Task: estimate the DFT (PBEsol) result for Pb2HfTiO6 (space group R3m).
Answer: C13 85.56 GPa, C33 217.2 GPa, C44 25.35 GPa, ν_VRH 0.360, polycrystalline longitudinal elastic wave velocity vl 4.666 km/s and polycrystalline shear wave velocity 2.184 km/s

Q: What does DFT (PBE) give for TiNbRu2 (space group P4/mmm)?
A: The C13 is 181.7 GPa, the C33 is 309.9 GPa, the C44 is 85.02 GPa, the ν_VRH is 0.335, the polycrystalline longitudinal elastic wave velocity vl is 6.026 km/s and the polycrystalline shear wave velocity is 3.000 km/s.

Q: What does PBE+D3(BJ) give for ScSbSTe2 (space group R3m)?
A: The C13 is 18.49 GPa, the C33 is 50.10 GPa, the C44 is 22.55 GPa and the ν_VRH is 0.243.

Task: estimate the DFT (PBEsol) result for In3ScN4 (space group P3m1).
Answer: C13 97.76 GPa, C33 193.7 GPa, C44 47.83 GPa, ν_VRH 0.336, polycrystalline longitudinal elastic wave velocity vl 5.816 km/s and polycrystalline shear wave velocity 2.891 km/s

Q: What does DFT (PBE) give for BaCa2Sb2 (space group P-3m1)?
A: The C13 is 18.75 GPa, the C33 is 41.74 GPa and the C44 is 22.68 GPa.

Q: What does r2SCAN meta-GGA give for ScGa2AlN4 (space group P-42m)?
A: The C13 is 149.0 GPa, the C33 is 242.1 GPa, the C44 is 114.2 GPa, the ν_VRH is 0.307, the polycrystalline longitudinal elastic wave velocity vl is 7.883 km/s and the polycrystalline shear wave velocity is 4.163 km/s.

Q: What does DFT (PBE) give for AgTaS3 (space group R3c)?
A: The C13 is 46.75 GPa, the C33 is 87.06 GPa, the C44 is 12.42 GPa, the ν_VRH is 0.377, the polycrystalline longitudinal elastic wave velocity vl is 3.868 km/s and the polycrystalline shear wave velocity is 1.716 km/s.

Task: estimate the DFT (PBEsol) result for HfSiC2 (space group P6_3mc).
Answer: C13 127.8 GPa, C33 266.2 GPa, C44 29.95 GPa, ν_VRH 0.354, polycrystalline longitudinal elastic wave velocity vl 5.809 km/s and polycrystalline shear wave velocity 2.763 km/s

Q: What does optB88-vdW give for VTaC2 (space group P4/mmm)?
A: The C13 is 116.8 GPa, the C33 is 689.9 GPa and the C44 is 180.2 GPa.

Q: What does PBE+D3(BJ)-ATM give for In2GaAlO6 (space group P-6m2)?
A: The C13 is 127.7 GPa, the C33 is 285.9 GPa, the C44 is 99.59 GPa, the ν_VRH is 0.306, the polycrystalline longitudinal elastic wave velocity vl is 6.881 km/s and the polycrystalline shear wave velocity is 3.635 km/s.

Task: estimate the DFT (PBE) result for Ca3PbF8 (space group P4/mmm).
Answer: C13 43.39 GPa, C33 145.3 GPa, C44 24.97 GPa, ν_VRH 0.309, polycrystalline longitudinal elastic wave velocity vl 5.128 km/s and polycrystalline shear wave velocity 2.695 km/s

Q: What does DFT (PBEsol) give for CaZnO2 (space group R3m)?
A: The C13 is 70.20 GPa, the C33 is 180.4 GPa, the C44 is 6.24 GPa and the ν_VRH is 0.421.

Task: estimate the DFT (PBEsol) result for MgZnSi2O6 (space group R3).
Answer: C13 83.30 GPa, C33 321.6 GPa, C44 64.60 GPa, ν_VRH 0.282, polycrystalline longitudinal elastic wave velocity vl 8.606 km/s and polycrystalline shear wave velocity 4.738 km/s

Q: What does DFT (PBEsol) give for Cs3RbClI3 (space group R-3m)?
A: The C13 is 9.18 GPa, the C33 is 22.44 GPa and the C44 is 9.49 GPa.

Task: estimate the DFT-LDA result for CdBe3SSe3 (space group R3m).
Answer: C13 50.16 GPa, C33 143.3 GPa, C44 34.19 GPa, ν_VRH 0.293, polycrystalline longitudinal elastic wave velocity vl 5.277 km/s and polycrystalline shear wave velocity 2.854 km/s

Q: What does DFT (PBE) give for HgZnS2 (space group P3m1)?
A: The C13 is 39.65 GPa, the C33 is 115.0 GPa and the C44 is 19.30 GPa.

Task: estimate the DFT (PBE) result for Al2SbAs (space group P-4m2).
Answer: C13 41.38 GPa, C33 88.08 GPa, C44 42.08 GPa, ν_VRH 0.255, empirically predicted hardness HV 5.044 GPa and polycrystalline longitudinal elastic wave velocity vl 5.112 km/s

Task: estimate the r2SCAN+D3(BJ) result for YTlO3 (space group R32).
Answer: C13 104.3 GPa, C33 165.6 GPa and C44 40.70 GPa

Task: estimate the DFT (PBE) result for Pb2ZrTiO6 (space group P4/mmm) (started as P4/mmm).
Answer: C13 101.1 GPa, C33 280.9 GPa, C44 77.01 GPa, ν_VRH 0.282, polycrystalline longitudinal elastic wave velocity vl 5.876 km/s and polycrystalline shear wave velocity 3.236 km/s

Task: estimate the DFT-LDA result for LuYO3 (space group P3m1).
Answer: C13 116.6 GPa, C33 205.0 GPa, C44 100.8 GPa, ν_VRH 0.349, polycrystalline longitudinal elastic wave velocity vl 5.461 km/s and polycrystalline shear wave velocity 2.629 km/s

Q: What does r2SCAN meta-GGA give for α-Zr (space group P63/mmc)?
A: The C13 is 63.32 GPa, the C33 is 169.5 GPa, the C44 is 33.53 GPa, the ν_VRH is 0.314, the polycrystalline longitudinal elastic wave velocity vl is 4.809 km/s and the polycrystalline shear wave velocity is 2.503 km/s.
In experiments on it, the C13 is 65.3 GPa (single crystal, 298 K), the C33 is 164.8 GPa (hcp, single crystal, 298 K), the C44 is 32.07 GPa (single crystal, 300 K), the Poisson's ratio is 0.35 (298 K, grade 702, commercial purity), the longitudinal speed of sound is 4.692 km/s (hcp, polycrystal, 97.6% purity, textured) and the transverse speed of sound is 2250 m/s (hexagonal, 298 K).

Task: estimate the DFT (PBE) result for potarite (PdHg).
Answer: C13 106.9 GPa, C33 134.5 GPa, C44 48.06 GPa, ν_VRH 0.380, polycrystalline longitudinal elastic wave velocity vl 3.328 km/s and polycrystalline shear wave velocity 1.465 km/s

Task: estimate the DFT (PBEsol) result for RuCuNb2 (space group P4/mmm).
Answer: C13 189.3 GPa, C33 243.2 GPa, C44 75.03 GPa, orientationally averaged unscreened plasma frequency 4.961 eV, ωp (basal plane) 5.502 eV and unscreened plasma frequency along c 3.646 eV

Task: estimate the DFT (PBEsol) result for Na4SrSe2I2 (space group P4/mmm).
Answer: C13 13.84 GPa, C33 23.82 GPa, C44 5.25 GPa, ν_VRH 0.367, polycrystalline longitudinal elastic wave velocity vl 2.843 km/s and polycrystalline shear wave velocity 1.302 km/s